{"formula": "Ac2HfN2Se2", "sg": "I4/mmm", "xc": "r2SCAN+rVV10", "formation energy [eV per atom]": -2.13}
{"formula": "tetragonal RbScSiO4", "sg": "I-4", "case": "compare: mixture", "xc": "RPBE against the same mixture", "energy in RPBE above the mixture of its competing phases [meV per atom]": -81}
{"formula": "rhombohedral LiCrGe2O6", "sg": "R3", "xc": "r2SCAN meta-GGA", "largest atomic moment [μB]": 2.39, "magnetisation [T]": 0.00, "lead of parallel spins over the best other order [meV per magnetic atom]": -3.7, "experiment": "LiCrGe2O6 (P21/c): ordered moment 2.33 μB (for Cr)"}
{"formula": "Rb2NaIrH6", "sg": "Fm-3m", "xc": "HSE06 hybrid DFT", "computed least direct gap [eV]": 3.67}
{"formula": "monoclinic V2O5", "sg": "Cc", "xc": "r2SCAN meta-GGA", "volume [Å³ per atom]": 13.5, "experiment": "V2O5 (Pmmn): volume 12.80 Å³/atom (292 K, diffraction)"}
{"formula": "tetragonal LiBiS2", "sg": "I4_1/amd", "xc": "HSE06 hybrid DFT", "computed band gap [eV]": 1.11}
{"formula": "tetragonal CsCaBi", "sg": "P4/nmm", "xc": "DFT (PBE)", "formation energy [eV per atom]": -0.74}
{"formula": "Sr2HgPb", "sg": "Fm-3m", "xc": "r2SCAN meta-GGA", "volume [Å³ per atom]": 33.2}
{"formula": "trigonal Ti3Fe4P8", "sg": "P-3m1", "xc": "r2SCAN+rVV10", "density [g/cm³]": 4.64, "energy above competing phases [meV/atom]": 246, "cohesive energy [eV/atom]": 4.76, "states at Fermi level [per eV per atom]": 0.67}
{"formula": "orthorhombic B2O3", "sg": "Cmcm", "case": "no spin", "xc": "r2SCAN+rVV10", "formation energy [eV per atom]": -2.54, "experiment": "B2O3 (phase not stated): formation enthalpy -1263.6 kJ/mol (298 K)"}
{"formula": "hexagonal SrPt3Si2", "sg": "P6/mmm", "xc": "r2SCAN meta-GGA", "net magnetic moment [μB per atom]": 0.00}
{"formula": "monoclinic Sr2Al2SiO7", "sg": "P2_1", "xc": "r2SCAN meta-GGA", "formation energy [eV per atom]": -3.33, "experiment": "Sr2Al2SiO7 (P-421m): formation enthalpy -941.83 kcal/mol, or -3.4035 eV/atom (298 K)"}
{"formula": "Sr2ScO3Cl", "sg": "P4/nmm", "xc": "r2SCAN+rVV10", "net magnetic moment [μB per atom]": 0.00}
{"formula": "TiRh2Zn", "sg": "Fm-3m", "xc": "r2SCAN meta-GGA", "density [g/cm³]": 9.59, "cohesive energy [eV/atom]": 5.12, "states at Fermi level [per eV per atom]": 0.112}
{"formula": "cubic K2AgCuF6", "sg": "Fm-3m", "xc": "HSE06 hybrid DFT", "computed band gap [eV]": 1.95}
{"formula": "tetragonal CsAgFeF6", "sg": "P4/nmm", "xc": "r2SCAN+U", "density [g/cm³]": 4.35, "energy above competing phases [meV/atom]": 59}
{"formula": "Heusler Co2MnGa", "sg": "Fm-3m", "xc": "r2SCAN meta-GGA", "net magnetic moment [μB per atom]": 1.10, "experiment": "saturation moment per atom 1.012 μB (L21 full Heusler (Cu2MnAl type), magnetometry)"}
{"formula": "orthorhombic CrNi3B5", "sg": "Cmcm", "xc": "r2SCAN meta-GGA", "density [g/cm³]": 6.63, "energy above competing phases [meV/atom]": 14, "cohesive energy [eV/atom]": 5.66, "states at Fermi level [per eV per atom]": 0.29}
{"formula": "hexagonal MoBe4C3", "sg": "P6_3/mmc", "xc": "r2SCAN meta-GGA", "shear modulus [GPa]": 248, "Young's modulus [GPa]": 560}
{"formula": "EuRu2Ge2", "sg": "Fddd", "xc": "r2SCAN meta-GGA", "bulk modulus [GPa]": 107}
{"formula": "trigonal WMoCl6", "sg": "P-31m", "xc": "r2SCAN+U+rVV10", "volume [Å³ per atom]": 25.4}
{"formula": "tetragonal TiMnCo2Sb2", "sg": "P-4m2", "xc": "DFT (PBE)", "formation energy [eV per atom]": -0.33}
{"formula": "orthorhombic FePdF5", "sg": "Pnna", "xc": "r2SCAN meta-GGA", "formation energy [eV per atom]": -2.07}
{"formula": "Zn2P2Se6", "sg": "P-1", "xc": "r2SCAN+rVV10", "net magnetic moment [μB per atom]": 0.00}